crystal & space group & case & observed & method & result \\
\hline
B1 YS & - & - & volume = 20.65 Å³/atom (diffraction) & PBE & cell volume per atom 21.0 A^3/atom \\
WZ AlAs & - & - & AlAs (zinc blende, F-43m): smallest direct gap = 2.9 eV (photoresponse of surface barrier contact) & HSE06 & computed smallest direct gap 2.532 eV \\
CaF2 & Pmc21 & - & CaF2 (Fm-3m): band gap = 12.0 eV (298 K) & PBEsol & computed band gap 6.32 eV \\
AlBNSb & Cm & -1.5% [010] uniaxial strain & - & r²SCAN & cell volume per atom 15.7 A^3/atom \\
MgZnSi2O6 & R3 & - & - & r²SCAN & computed smallest direct gap 5.618 eV \\
ordered Ta1.5Nb0.5O5 & Amm2 & - & - & PBEsol & longest Ta–neighbour distance in the first coordination sphere 1.987 Å \\
bcc Fe & Im-3m & - & bulk modulus = 169.8 GPa (293 K, soft) & r²SCAN & incompressibility 184 GPa \\
HfSnSi2O8 & I-4m2 & +3% biaxial strain in the (110) plane & - & HSE06@PBE & computed smallest direct gap 3.966 eV \\